Computed values

## TaPO5 (P4/nmm)
SevenNet-l3i5+D3(BJ) (machine-learned potential) results
E_form: -2.6 eV/atom

## HfSrTe6 (#38), 2D slab, 2 layers thick
LDA results
remark: doubtful
work function φ: 4.7 eV

## Pt3Cs2S2Se2 (#42)
MACE-MPA-0+D3(BJ) (machine-learned potential) results
remark: without LO-TO splitting
highest optical phonon frequency at Γ: 310 1/cm

## Sn2PbO3 (#11), 2D slab, 2 layers thick
LDA results
EA: 3.3 eV

## germanium diselenide (#122), point defect O_i[0], calculated in a cell of 24 atoms
LDA results
remark: doubtful: it relaxed to a cell whose proportions differ from the given one's by over 8%
theoretical widest band gap in the vicinity of the Fermi level: 1.161 eV
theoretical energy gap between occupied and unoccupied states: 1.161 eV
experiment: undoped GeSe2 (amorphous): optical gap = 2.18 eV (298 K, Tauc gap)

## BN (P-6m2), sheet, 2 layers
PBE results
theoretical energy gap: 4.5 eV
experiment: BN (P-6m2): optical gap = 5.83 eV (film, 1 layer, UV-vis absorption)

## Al2NiPt (#4)
PET-OMat-S (machine-learned potential) results
bulk elastic modulus: 165 GPa

## AlScMgO4(11-20) surface (#160), d_slab = 8.2 Å
revPBE results
EA: 1.6 eV